{"formula": "Ag2CuTaTe4", "sg": "P-42m", "case": "temperature: 300", "xc": "Boltzmann equation in r2SCAN", "mean lattice thermal conductivity at 300 K by the Boltzmann equation in r2SCAN [W/(m K)]": 2.63, "lattice thermal conductivity in its worst direction at 300 K by the Boltzmann equation in r2SCAN [W/(m K)]": 2.35, "ratio of the best direction's lattice thermal conductivity to the worst's at 300 K by the Boltzmann equation in r2SCAN": 1.36, "mean width of the phonons, as a share of their frequency, at 300 K by the Boltzmann equation in r2SCAN [%]": 2.44, "share of the lattice thermal conductivity that is tunnelling between modes at 300 K by the Boltzmann equation in r2SCAN [%]": 1.49}
{"formula": "Al2Ti3Si2O13", "sg": "P312", "xc": "DFT (r2SCAN)", "electronic permittivity by r2SCAN": 4.02}
{"formula": "SnMoO4", "sg": "P21/c", "xc": "DFT (r2SCAN)", "volume [Å³/atom]": 11.6}
{"formula": "Cu2HgGeTeS3", "sg": "Cm", "xc": "r2SCAN+rVV10", "calculated band gap [eV]": 0.22}
{"formula": "Cd2SeS", "sg": "Pmc21", "xc": "DFT (r2SCAN)", "density [g/cm³]": 5.15, "energy above competing phases [meV/atom]": 4, "cohesive energy [eV/atom]": 2.69}
{"formula": "Nb5GaSn2", "sg": "I4/mcm", "experiment": "volume 18.13 Å³/atom (diffraction)", "xc": "r2SCAN+rVV10", "volume [Å³/atom]": 18.2}
{"formula": "ThVO4Br", "sg": "C2/m", "xc": "DD-r2SCANH with spin-orbit coupling", "excess of the least direct gap over the band gap by DD-r2SCANH [eV]": 0.15}
{"formula": "La3AlTe6", "sg": "Cmc21", "case": "temperature: 900, bands: hse06, carriers: holes, doping: 19", "xc": "phonons at Γ and the response to a field (r2SCAN)", "static permittivity, as AMSET was given it": 13.9, "polar phonon's effective energy [meV]": 20}
{"formula": "Sn2Ge3PI", "sg": "Fdd2", "case": "temperature: 300", "xc": "Boltzmann equation in the hybrid HSE06", "remark": "k-mesh untested", "mean lattice thermal conductivity at 300 K by the Boltzmann equation in HSE06 [W/(m K)]": 1.13, "lattice thermal conductivity in its worst direction at 300 K by the Boltzmann equation in HSE06 [W/(m K)]": 0.78, "ratio of the best direction's lattice thermal conductivity to the worst's at 300 K by the Boltzmann equation in HSE06": 1.81}
{"formula": "GaSiCN", "sg": "P3m1", "xc": "hybrid DFT (HSE06)", "calculated least direct gap [eV]": 4.10, "calculated band gap with spin-orbit coupling [eV]": 4.09}
{"formula": "ZrNiBi (331)", "sg": "F-43m", "case": "NM calculation", "xc": "DFT (r2SCAN)", "surface energy [J/m2]": 0.93}
{"formula": "LiRu2SnGe2", "sg": "P63/mmc", "xc": "a learned potential, on a structure that the potential relaxed and DFT didn't", "volume by a learned potential, on a structure that it relaxed and DFT didn't [Å³ per atom]": 15.37, "formation energy by a learned potential, on a structure that it relaxed and DFT didn't [eV per atom]": -0.188, "energy above rivals by a learned potential, on a structure that it relaxed and DFT didn't [meV per atom]": 174}
{"formula": "ZnBe2O3", "sg": "Cmc21", "xc": "DFT (r2SCAN)", "bulk modulus [GPa]": 197}
{"formula": "cadmium selenide", "sg": "Pm-3n", "experiment": "CdSe (phase not stated): band gap 1.74 eV (bulk, direct)", "xc": "hybrid DFT (HSE06)", "calculated band gap [eV]": 1.63}
{"formula": "W3N2", "sg": "R-3m", "xc": "DFT (r2SCAN)", "net moment [μB/atom]": 0.00}
{"formula": "CuGe2Si4As3", "sg": "Imm2", "xc": "hybrid DFT (HSE06)", "density [g/cm³]": 4.32, "energy above competing phases [meV/atom]": 37}
{"formula": "LaMgP2", "sg": "P21/c", "xc": "DFT (r2SCAN)", "shear modulus [GPa]": 22, "Young's modulus [GPa]": 57}
{"formula": "Zr4Mo3Re3Tc2", "sg": "P4/mmm", "xc": "the Boltzmann equation for a metal (on r2SCAN's electron-phonon coupling, with PBEsol's spin-orbit correction)", "mean free path of electrons at 300 K [nm]": 8.1, "phonon-limited resistivity at 300 K [μΩ cm]": 19.15, "resistivity at 300 K of a square wire 8 nm wide in r2SCAN, with any correction for spin-orbit coupling [μΩ cm]": 27.0, "Drude lifetime of the electrons at 300 K in r2SCAN, with any correction for spin-orbit coupling [fs]": 11.6, "ratio of the highest to the lowest resistivity by direction in r2SCAN, with any correction for spin-orbit coupling": 2.71, "phonon-limited resistivity at 300 K along the best direction in r2SCAN, with any correction for spin-orbit coupling [μΩ cm]": 15.12}
{"formula": "MgPa2O6", "sg": "Immm", "xc": "hybrid DFT (HSE06)", "volume [Å³/atom]": 12.2}
{"formula": "Ge2AsTe2", "sg": "R3m", "xc": "HSE06 with spin-orbit coupling", "excess of the least direct gap over the band gap with spin-orbit coupling in HSE06 [eV]": 0.09}
{"formula": "Ta3ReC2", "sg": "P4mm", "xc": "DFT (r2SCAN)", "energy of formation [eV/atom]": -0.55}
{"formula": "HfTaIr6B8", "sg": "P-6", "xc": "Meep, on r2SCAN", "contrast of the mask's dense lines [%]": 97.2, "mask's difference in best focus between two pitches [nm]": 5.7}
{"formula": "MgScZr2N4", "sg": "I-4m2", "xc": "DFT (r2SCAN)", "density [g/cm³]": 5.55, "energy above competing phases [meV/atom]": 5, "cohesive energy [eV/atom]": 6.39, "states at Fermi level [per eV per atom]": 0.16}
{"formula": "LiAl2C2", "sg": "P-3m1", "xc": "DFT (PBEsol)", "shear modulus [GPa]": 56, "Young's modulus [GPa]": 141}
{"formula": "LiSc3O", "sg": "Pm-3m", "xc": "DFT (r2SCAN)", "energy of formation [eV/atom]": -1.15}
{"formula": "GdLuO2(O2)", "sg": "Cm", "case": "temperature: 300", "xc": "Boltzmann equation in PBEsol", "remark": "without scattering by spins", "mean lattice thermal conductivity at 300 K by the Boltzmann equation in PBEsol [W/(m K)]": 14.13, "lattice thermal conductivity in its worst direction at 300 K by the Boltzmann equation in PBEsol [W/(m K)]": 12.42, "ratio of the best direction's lattice thermal conductivity to the worst's at 300 K by the Boltzmann equation in PBEsol": 1.23}
{"formula": "Cd2Sn2Sb3P", "sg": "C2", "xc": "r2SCAN+rVV10", "remark": "without scattering by electrons", "lattice thermal conductivity along a at 300 K by the Boltzmann equation in r2SCAN [W/(m K)]": 4.36, "lattice thermal conductivity along b at 300 K by the Boltzmann equation in r2SCAN [W/(m K)]": 4.49, "lattice thermal conductivity along c at 300 K by the Boltzmann equation in r2SCAN [W/(m K)]": 4.34, "mean lattice thermal conductivity with one isotope of each element at 300 K by the Boltzmann equation in r2SCAN [W/(m K)]": 4.43, "lattice thermal conductivity in its best direction at 300 K by the Boltzmann equation in r2SCAN [W/(m K)]": 4.49}
{"formula": "ThBiSb", "sg": "I4/mmm", "xc": "r2SCAN+rVV10", "lowest plasma frequency of any direction [eV]": 3.18, "highest plasma frequency of any direction [eV]": 4.97, "plasma frequency along a [eV]": 4.97, "plasma frequency along b [eV]": 4.97, "plasma frequency along c [eV]": 3.18, "root-mean-square Fermi velocity [10⁵ m/s]": 8.97}
{"formula": "RhBi3", "sg": "Pnma", "experiment": "band gap 0 eV (NiB3 type, orthorhombic, a metal, no gap)", "xc": "r2SCAN+rVV10", "calculated band gap [eV]": 0.00}
{"formula": "monoclinic gallium sesquisulfide", "case": "temperature: 300, bands: hse06, carriers: electrons, doping: 19", "xc": "perturbation theory (r2SCAN)", "electronic permittivity, as AMSET was given it": 5.5}
{"formula": "Ag2HgGeS4", "sg": "I-4", "xc": "hybrid DFT (HSE06)", "calculated least direct gap [eV]": 1.57}
{"formula": "Al2TiV2O10", "sg": "P21/m", "xc": "r2SCAN+U", "density [g/cm³]": 3.77, "energy above competing phases [meV/atom]": 35}